DFT results

rock salt ScSb [Fm-3m] was studied in DFT-PBEsol (remark: without LO-TO splitting), where its top zone-centre optical mode equals 222 cm-1.
Within DFT-PBE, Zr4CN3 [Pm-3m] (remark: doubtful: it includes the strain energy of another functional's geometry) is found to have an excess enthalpy over a mechanical mixture of Fm-3m ZrC and Fm-3m ZrN of -36.04 meV/atom.
Within MS2, Li3Sb [Fm-3m] is found to have an electron effective mass of 0.36 m_0.
Within DFT-PBE, Al2AsSb [P-4m2] (+1.5% biaxial strain in the (001) plane) is found to have a theoretical minimum direct band gap of 0.801 eV.
NaCl-type LiH (P = 10 GPa) was studied in DFT-PBEsol (remark: without LO-TO splitting), where its top zone-centre optical mode equals 822 cm-1. In the lab, LiH (Fm-3m) at ambient pressure shows a highest zone-centre phonon of 590.4 cm⁻¹ (zone-centre TO phonon).
Within MS2, CsCl-type MgPd [Pm-3m] (+1% biaxial strain in the (001) plane) (remark: doubtful) is found to have an average vF of 6.707 10⁵ m/s and a total energy per atom referenced to zero strain of -4.922 meV/atom.
Within DFT-PBEsol, A15 Nb3In is found to have a mean density of states in a window of roughly ±0.2 eV centred on EF of 1.506 states/eV per atom.
dolomite CaMgC2O6 ((0001) plane strained biaxially by -3%) was studied in PET-OMat-S (machine-learned potential), where its total energy per atom referenced to zero strain equals 12.76 meV/atom and its average in-plane normal stress (+ tensile, − compressive) equals -6.239 GPa.
Within DFT-HSE06, ordered In0.5Al0.5Sb [P-4m2] ((001) plane strained biaxially by -0.75%) is found to have a theoretical minimum direct band gap of 1.332 eV.
A15 V3Sb was studied in DFT-PBEsol (remark: doubtful), where its λ equals 0.362 and its electron mean free path λ (300 K) equals 3.652 nm.
Within WC, periclase (MgO) is found to have a cell volume per atom of 9.4 Å³/atom. As measured, it has a volume of 9.34 Å³/atom (296 K, diffraction).
Within DFT-PBEsol, MoAl2 [P6/mmm] is found to have a mean density of states in a window of roughly ±0.2 eV centred on EF of 0.593 states/eV per atom, a polycrystalline shear modulus in the Voigt-Reuss-Hill approximation of 72.81 GPa, a VRH-averaged elastic modulus E of 190.0 GPa, a second-order elastic constant C11 of 253.6 GPa, a second-order elastic constant C12 of 136.1 GPa and a second-order elastic constant C13 of 76.63 GPa.